DFT results

According to PET-MAD-S 1.6 (machine-learned potential), In3GaNSb3 [No. 38] has a formation enthalpy of -0.03 eV atom⁻¹.
According to SevenNet-0 (machine-learned potential), TaPtSe2Te2 [Pm] (remark: doubtful: it includes the strain energy of another functional's geometry) has a formation enthalpy of -0.47 eV atom⁻¹.
According to DFT (LDA), ordered Ge0.25Si0.75O2 [No. 12] has an orientationally averaged effective hole mass (harmonic average) of 1.236 mₑ.
At the LAK level, Mg6AuAg [No. 123] (remark: doubtful: it includes the strain energy of another functional's geometry) shows a formation enthalpy of -0.16 eV atom⁻¹.
According to DFT-PBEsol, monoclinic WO3 [P21/c] (+2% biaxial strain in the (001) plane, other dimensions held) has an average nearest-neighbor distance of 1.811 Å, a shortest bond length from O to its first coordination sphere of 1.800 Å and a longest center-to-vertex distance in the O coordination polyhedron of 2.100 Å.
According to hybrid DFT (HSE06), CuAu-ordered In0.5Ga0.5P has a calculated band gap of 1.88 eV. Experimentally, In0.5Ga0.5P (phase not stated) has a band gap of 1.8 eV.
According to DFT (LDA), Pd2Si (palladium silicide) [No. 194] has a formation enthalpy of -0.58 eV atom⁻¹. In the lab, Pd2Si (P-62m) shows a formation enthalpy of -240.2 kJ/mol.
At the DFT-PBEsol level, magnetite (Fe3O4) [Fd-3m] (+2% uniaxial strain along [001], other dimensions held) (remark: doubtful) shows an E_strain of 2.930 meV per atom.
According to CHGNet 0.3.0 (machine-learned potential), Co2FeAl [No. 225] (under uniaxial strain of +1% in the [001] direction) has an E_strain of 0.171 meV per atom and a σ (uniaxial, tension positive) of 0.423 GPa.
At the DFT-PBEsol level, TiSn3S6Se2 [Cm] (+2.4% biaxial strain in the (001) plane) shows an average volume per atom of 24.0 Å3/atom.
According to rigid-ion Morse (force field), Mg2SnGeO6 [R3] has a Voigt–Reuss–Hill shear modulus of 78.97 GPa, a Young's modulus E in the Hill approximation of 204.3 GPa, an elastic stiffness c11 of 328.5 GPa, an elastic stiffness c12 of 130.3 GPa, an elastic stiffness c13 of 85.14 GPa and an elastic stiffness c33 of 251.3 GPa.
At the DFT-PBE level, SrAl2SnO6 [No. 155] shows an average volume per atom of 10.8 Å3/atom.
According to DFT (r2SCAN), K (potassium) [No. 166] (remark: doubtful: it includes the strain energy of another functional's geometry) has an energy relative to bcc of -2.42 meV per atom.
At the MACE-MPA-0 (machine-learned potential) level, La2TiAlSe6 [No. 123] shows a minimum optical phonon frequency ω_min at the Γ point (imaginary modes negative) of -61.37 cm⁻¹.
At the EAM (force field) level, Re (rhenium) [No. 194] (under uniaxial strain of +3% in the [0001] direction) (remark: without LO-TO splitting) shows an ω_max(Γ) of 232 cm⁻¹.
At the MACE-MPA-0 (machine-learned potential) level, rock-salt ScS [Fm-3m] (-1% biaxial strain in the (001) plane) shows a minimum optical phonon frequency ω_min at the Γ point (imaginary modes negative) of 278.7 cm⁻¹.
According to DFT-PBE, LiFeC2O6 [No. 155] has a cell length a of 4.633 Å, a length of lattice vector c of 16.24 Å, a ρ_calc of 3.017 g/cm³, an average nearest-neighbor distance of 1.469 Å, a shortest bond length from C to its first coordination sphere of 1.296 Å and a longest center-to-vertex distance in the C coordination polyhedron of 1.296 Å.
At the GW (G0W0@PBEsol) level, CrO3 [Ama2] (+1.6% biaxial strain in the (010) plane) shows a calculated minimum direct band gap of 4.115 eV. Experiment gives unstrained CrO3 (Ama2) an optical gap of 2.0 eV.
According to DFT-PBEsol, ordered Sn0.5Si0.5PbO4 [No. 35] has a ρ_calc of 8.043 g/cm³, an average nearest-neighbor distance of 1.933 Å, a cell length a of 6.657 Å, a b lattice parameter of 6.680 Å, a length of lattice vector c of 6.399 Å and an average distance from the Pb site to its 6 nearest neighbors of 2.164 Å.
At the PET-OMat-S (machine-learned potential) level, Cu6SbAsSe8 [No. 38] (under biaxial strain of +0.75% in the (001) plane) shows an E_strain of 0.442 meV per atom and an average in-plane normal stress (+ tensile, − compressive) of 0.436 GPa.
At the MACE-MPA-0+D3(BJ) (machine-learned potential) level, In2GeHfO7 [Cm] shows a minimum optical phonon frequency ω_min at the Γ point (imaginary modes negative) of 73.50 cm⁻¹.
At the DFT-PBE level, HfNbO4 [Pmn21] shows a formation enthalpy of -2.93 eV atom⁻¹.
According to SevenNet-l3i5 (machine-learned potential), Hf3N4 (hafnium(IV) nitride) [No. 227] has an average volume per atom of 13.3 Å3/atom. When Hf3N4 (I-43d) is measured, the volume is 10.75 Å³/atom (diffraction).
At the DFT-PBE level, TiAl3 (titanium trialuminide) [No. 139] (fixed HfAl3 cell) shows an average DOS within approximately ±0.2 eV of the Fermi level of 0.368 states/eV per atom.